Simulation summary

Crystal  Space group  Case  Method  Remark  Result  measured
KCuO  I4/mmm  -1.5% biaxial strain in the (001) plane  HSE06  -  lattice constant a 9.219 angstrom; c 5.552 angstrom; ρ 3.340 g/cm3; average nearest-neighbor distance 2.106 angstrom; shortest center-to-vertex distance in the Cu coordination polyhedron 1.821 angstrom; maximum distance from Cu to its first-shell neighbors 1.821 angstrom  unstrained KCuO (I4/mmm): a = 9.35, c = 5.44 Å (diffraction); unstrained KCuO (KAgO type, I-4m2): density = 3.27 g/cm³ (directly measured density)
BiGaSeTe  Cm  -  evGW@r²SCAN  -  calculated band-gap energy 0.33 eV  -
AsGa$_2$P  P2$_1$/m  -  GW (G0W0 from PBEsol)  -  calculated minimum vertical band gap 0.913 eV  GaP0.5As0.5 (alloy, F-43m): smallest direct gap = 2.04 eV (polycrystal, 1e+17 carriers per cm³, 300 K, electroreflectance)
Li$_4$S$_3$Se$_3$Zr$_2$  Cm  -  PBEsol  without LO-TO splitting  highest optical phonon frequency at Γ 444 cm⁻¹  -